Computed values

formula & symmetry & case & theory & remark & result & experiment \\
\hline
(001)-oriented Au$_4$Ag surface & C2/m, No. 12 & 18.4 Å thick film & DFT (PBEsol) & - & WF 5.1 eV & - \\
CoCu & P-6m2 & (11-20) surface, 4.9 Å film & DFT (PBE) & - & WF 3.8 eV & - \\
ThGe2 & Cmmm & Ba substituting for Th, 10% Ba & r2SCAN meta-GGA & - & density of states N(E) averaged over approximately E$_F$ ± 0.4 eV 0.341 states/eV per atom & - \\
Ba$_2$ZrRuO$_6$ & P4/mmm, No. 123 & - & HSEsol & - & largest on-site spin moment 1.172 μB & - \\
(100)-oriented Ti$_3$NbN$_4$ surface & I4/mmm, No. 139 & 6.4 Å thick film & PET-OMat-S (machine-learned potential) & - & surface energy σ 1.0 J/m^2 & - \\
ordered Al$_{0.5}$Ga$_{0.5}$N & P$\bar{4}$m2, No. 115 & - & DFT (PBE) & doubtful: it includes the strain energy of another functional's geometry & formation energy -0.9 eV atom⁻¹ & - \\
(110)-oriented zinc-blende InP surface & F$\bar{4}$3m, No. 216 & 6.3 Å thick film & HSE06@PBE & - & ionization energy 5.6 eV & ionisation energy 5.69 eV ((110) face, photothreshold) \\
Y$_3$Sc$_2$InN$_6$ & Pmm2, No. 25 & - & DFT-LDA & - & calculated width of the largest electronic gap close to E$_F$ 0.509 eV; calculated gap between the highest occupied and lowest unoccupied levels 0.509 eV & - \\
(111)-oriented fcc Pd surface & - & 11.4 Å thick film & r2SCAN meta-GGA & - & WF 5.2 eV & work function 5.55 eV ((111) face) \\
ordered Hf$_{0.25}$Zr$_{0.25}$Ti$_{0.5}$O$_2$ & P422, No. 89 & - & MACE-MPA-0 (machine-learned potential) & - & average volume per atom 11 Å³/atom & - \\
coloradoite (HgTe) & - & (110) slab, 4.7 Å thick film & SCAN & - & CBM depth below vacuum 3.9 eV & HgTe (F-43m): electron affinity 5.5 eV \\
Ga$_5$AlN$_6$ & P31m, No. 157 & - & PW91 & doubtful: it includes the strain energy of another functional's geometry & formation energy -0.8 eV atom⁻¹ & - \\
ordered Hf$_{0.25}$Zr$_{0.75}$SiSe & I4mm, No. 107 & - & DFT (PBEsol) & - & formation energy -1.2 eV atom⁻¹ & - \\
RbMgH3 & Pm-3m & - & DFT (PBEsol) & - & unit-cell parameter a 4.066 angstrom & - \\
PtCuAl4 & P4/mmm & (101) surface, 6.7 Å film & DFT (PBEsol) & - & WF 4.3 eV & - \\
InGa$_3$Al$_2$N$_6$ & P3m1, No. 156 & neutral missing gallium atom (V$_{\mathrm{Ga}}$) (site 3 of 3), 36-atom supercell & PW91 & doubtful: the moment doesn't fit the electron count, so bands are partly filled on this k-mesh & calculated width of the largest electronic gap close to E$_F$ 0.813 eV; calculated gap between the highest occupied and lowest unoccupied levels 0.000 eV & - \\
ordered WTaS$_{1.5}$Se$_{2.5}$ & P3m1, No. 156 & - & rVV10 & - & formation energy -0.7 eV atom⁻¹ & - \\
(100)-oriented MnP-type PdSi surface & - & 11.1 Å thick film & DFT (PBEsol) & - & density of states N(E) averaged over approximately E$_F$ ± 0.2 eV 0.373 states/eV per atom & - \\
monoclinic ZrO2 & P21/c & (010) surface, 10.4 Å film & WC & - & CBM depth below vacuum 0.8 eV & ZrO2 (phase not stated): electron affinity 2.5 eV \\
C & - & freestanding sheet & DFT (PBEsol) & - & WF 4.4 eV & - \\
ordered Ge$_{0.5}$Si$_{0.5}$O$_2$ & P2$_1$, No. 4 & - & r2SCAN meta-GGA & - & average volume per atom 15 Å³/atom & - \\
(110)-oriented Fe$_3$PtPd$_2$ surface & P4/mmm, No. 123 & 5.8 Å thick film & DFT (PBE) & - & average nearest-neighbor distance 2.628 angstrom; film thickness (nucleus to nucleus) 3.873 angstrom; separation of the closest pair of atoms 2.584 angstrom & - \\
cristobalite-type BPO$_4$ & - & germanium at the phosphorus position (Ge$_{\mathrm{P}}$), substitution level 1/5 & DFT (PBE) & - & total spin magnetic moment of the cell 1 μB; largest on-site spin moment 0.143 μB & - \\
(010)-oriented ScNbSi$_4$ surface & Amm2, No. 38 & 3.6 Å thick film & DFT (PBE) & - & WF 4.3 eV & - \\
Sr2CuTeO6 & I4/m & - & DFT (PBE) & doubtful & largest on-site spin moment 0.000 μB & ordered moment 0.69 μB (tetragonal double perovskite, powder, for Cu, 1.5 K, neutron diffraction) \\
ZrOsP & P31m, No. 157 & arsenic at the phosphorus position (As$_{\mathrm{P}}$) (next to 6 Os and 3 Zr), substitution level 1/9 & r2SCAN meta-GGA & - & unit-cell parameter a 6.424 angstrom; length of lattice vector c 3.905 angstrom; average distance from the dopant site to its 9 nearest neighbors 2.619 angstrom; ΔV/V (per-atom volumes) 0.972 % & - \\
(010)-oriented TaVH surface & Cm, No. 8 & 4.8 Å thick film & DFT (PBE) & - & density of states N(E) averaged over approximately E$_F$ ± 0.2 eV 1.002 states/eV per atom & - \\
vacancy-ordered double perovskite Cs$_2$PbCl$_6$ & Fm$\bar{3}$m, No. 225 & - & r2SCAN+D3(BJ) & doubtful: it includes the strain energy of another functional's geometry & formation energy -1.7 eV atom⁻¹ & - \\
(110)-oriented CsCl-type CoSi surface & - & 9.7 Å thick film & DFT (PBEsol) & - & density of states N(E) averaged over approximately E$_F$ ± 0.2 eV 0.647 states/eV per atom; spin polarization near E$_F$ -2.13 %; largest on-site spin moment 0.503 μB & - \\
NbTiO4 & I-4m2 & (100) surface, 3.9 Å film & r2SCAN meta-GGA & doubtful: it includes the strain energy of another functional's geometry & surface energy σ 0.7 J/m^2 & - \\
WC-type NbN & P-6m2 & (11-20) surface, 4.4 Å film & rev-vdW-DF2 & doubtful: it includes the strain energy of another functional's geometry & surface energy σ 3.3 J/m^2 & - \\
(110)-oriented ZrSiO$_4$ surface & F$\bar{4}$3m, No. 216 & 11.7 Å thick film & r2SCAN meta-GGA & - & calculated minimum vertical band gap 1.569 eV & - \\